First-principles data

We ran rVV10 on MoSnTe4 (molybdenum tin telluride) (P3m1, trigonal) (remark: doubtful) and found that its density of states within about 0.2 eV of the Fermi energy is 0.779 states/eV per atom.
We ran GGA-PBEsol on Cs3BrI2 (P4/mmm, tetragonal) and found that its frequency of the lowest Γ-point optical mode (negative values denote imaginary frequencies) is 25.40 cm-1 and its direction-averaged optical dielectric constant is 3.402.
We ran PET-OMat-S (machine-learned potential) on Ag6GeWS8 (Pm, monoclinic) and found that its G_VRH is 12.87 GPa, its isotropic Young's modulus in the Voigt–Reuss–Hill (VRH) scheme is 35.33 GPa, its VRH Poisson's ratio is 0.372, its isotropic aggregate VP is 3.511 km/s, its speed of sound (shear waves, polycrystal) is 1.584 km/s and its Debye temperature from elastic wave velocities is 185.8 K.
We ran GGA-PBEsol on ScZnAlO4 (scandium zinc aluminum oxide) (R3m, rhombohedral) and found that its calculated band gap is 3.17 eV.
We ran GGA-PBEsol on MnS (Cmc21) (+0.5% uniaxial strain along [001]) and found that its largest Mn–ligand distance in the first coordination shell is 2.332 angstrom and its average transverse strain is -0.227 %.
We ran PBE+U on CoNi11O16 (P-4m2) and found that its V/N is 10.1 Å³ per atom.
We ran GGA-PBEsol on 8H-ZnS (P63mc) (-4.5% biaxial strain in the (0001) plane, other dimensions held) and found that its ΔE vs. the undeformed cell is 52.07 meV per atom and its ⟨σ∥⟩ (tension positive) is -10.27 GPa.
When cadmium metavanadate (Fm-3m, cubic) (at p = 15 GPa) is calculated with LDA, the V/N is 10.4 Å³ per atom. In the lab, CdV2O6 (C2/m) at ambient pressure shows a volume of 12.01 Å³/atom (diffraction).
We ran GGA-PBEsol on ordered Zr0.5Ti0.5O2 (P2/c, monoclinic) (-1.2% (001) biaxial strain) and found that its calculated direct gap Eg,dir is 2.977 eV. When unstrained Zr0.5Ti0.5O2 (alloy, Pbcn) is measured, the band gap is 3.65 eV (diffuse reflectance at room temperature).
When ordered FeSe0.5Te0.5 (P-6m2, hexagonal) is calculated with GGA-PBEsol, the total magnetic moment per atom is 0.83 μB/atom.
We ran PBE+D3 on Bi3SbTe6 (R3m, rhombohedral) (-0.8% (0001) biaxial strain) (remark: doubtful: the gap is so narrow that the bands may be inverted) and found that its average electron effective mass is 0.08 m_0.
We ran GGA-PBEsol on CrNbN2 (chromium niobium nitride) (P4/mmm, tetragonal) and found that its formation energy per atom is -0.88 eV atom⁻¹.
When intermetallic WCu (R-3m, rhombohedral) (-2.25% (0001) biaxial strain) is calculated with GGA-PBEsol, the unit-cell edge length a is 2.617 angstrom, the unit-cell edge length c is 13.62 angstrom, the mass density is 15.25 g/cm³, the mean nearest-neighbor separation is 2.617 angstrom, the shortest Cu–X distance (X in the first shell) is 2.617 angstrom and the largest Cu–ligand distance in the first coordination shell is 2.727 angstrom.
We ran GGA-PBE on SnSi3O8 (Imm2) and found that its formation energy per atom is -2.26 eV atom⁻¹.
We ran GGA-PBEsol on intermetallic Fe3Cu3Sn2 (P-6m2, hexagonal) and found that its total magnetic moment per atom is 0.90 μB/atom.
When intermetallic LuMn4Al8 (I4/mmm, tetragonal) (strained +2.4% in shear between [110] and [001]) is calculated with PET-MAD-S 1.6 (machine-learned potential), the ΔE vs. the undeformed cell is 1.470 meV per atom and the stress in shear is 1.410 GPa.
We ran AM05 on SnSiO4 (F-43m) and found that its bulk modulus K is 101 GPa.
When hexagonal HfRuP is calculated with rev-vdW-DF2, the V/N is 15.0 Å³ per atom.
We ran SevenNet-0 (machine-learned potential) on Sr6SiGeO2 (Pmma) (+1.6% biaxial strain in the (001) plane) and found that its ΔE vs. the undeformed cell is 2.860 meV per atom and its ⟨σ∥⟩ (tension positive) is 1.066 GPa.
When NaAgCl2 (sodium silver chloride) (P-3m1, trigonal) (-0.75% (0001) biaxial strain) is calculated with GGA-PBEsol, the V/N is 20.9 Å³ per atom.
When Hf2ZrMoN4 (hafnium zirconium molybdenum nitride) (P4mm, tetragonal) (at p = 2 GPa) is calculated with GGA-PBEsol, the density of states within about 0.2 eV of the Fermi energy is 0.450 states/eV per atom.
We ran GGA-PBE on Ga4P2AsSb (Pmm2, orthorhombic) and found that its unit-cell edge length a is 4.062 angstrom, its b-axis lattice constant is 4.063 angstrom, its unit-cell edge length c is 11.48 angstrom, its mass density is 4.710 g/cm³ and its mean nearest-neighbor separation is 2.465 angstrom.
We ran PBE+D3(BJ) on In3SbS2Se4 (Cm, monoclinic) (+1.5% strain along [100], no Poisson relaxation) and found that its hole effective mass mh* harmonically averaged over directions is 0.589 m_0, its ΔE vs. the undeformed cell is 1.051 meV per atom and its uniaxial tensile stress (negative in compression) is 0.925 GPa.
When In7AlP7As (Pm) (+1.5% biaxial strain in the (001) plane) is calculated with r²SCAN, the hole effective mass mh* harmonically averaged over directions is 0.185 m_0, the ΔE vs. the undeformed cell is 5.074 meV per atom and the ⟨σ∥⟩ (tension positive) is 2.118 GPa.
We ran r2SCAN+rVV10 on Sb2Se2Te (R-3m) (+2% biaxial strain in the (0001) plane, other dimensions held) and found that its frequency of the lowest Γ-point optical mode (negative values denote imaginary frequencies) is 27.69 cm-1.
We ran rev-vdW-DF2 on PbSi2C2Sn (P3m1, trigonal) ((0001) biaxial strain, ε∥ = +1.5%, ε⊥ = 0) and found that its density of states within about 0.2 eV of the Fermi energy is 0.301 states/eV per atom, its ΔE vs. the undeformed cell is 7.671 meV per atom and its ⟨σ∥⟩ (tension positive) is 4.727 GPa.
When ScTaInC (scandium tantalum indium carbide) (P3m1, trigonal) (P3m1 atomic arrangement with 33% mixed pairs) is calculated with SevenNet-l3i5 (machine-learned potential), the V/N is 16.8 Å³ per atom.
We ran GGA-PBE on L21 TiCo2Mn and found that its density of states within about 0.2 eV of the Fermi energy is 0.490 states/eV per atom, its mean Fermi velocity ⟨vF⟩ is 2.852 10⁵ m/s, its G_VRH is 80.03 GPa, its isotropic Young's modulus in the Voigt–Reuss–Hill (VRH) scheme is 207.7 GPa, its stiffness matrix element C11 is 241.0 GPa and its stiffness matrix element C12 is 135.6 GPa.
We ran BLYP on In3AlN3Sb (Pmm2, orthorhombic) and found that its V/N is 20.0 Å³ per atom.
When SiSn (P63/mmc) is calculated with revTPSS (remark: doubtful: it includes the strain energy of another functional's geometry), the formation energy per atom is 0.31 eV atom⁻¹.
We ran GGA-PBEsol on wurtzite gallium(III) arsenide (P63mc, hexagonal) and found that its bulk modulus K is 71 GPa. In the lab, GaAs (cubic, F-43m) shows a bulk modulus of 75 GPa.
When Re2MoO9 (rhenium molybdenum oxide) (I4/mmm, tetragonal) (I4/mmm atomic arrangement with 67% mixed pairs) is calculated with PET-OMat-S (machine-learned potential), the highest zone-center phonon frequency of the computed cell is 1029 cm-1 and the energy difference ΔE with respect to the P4/mmm ordered configuration is 1.540 meV per atom.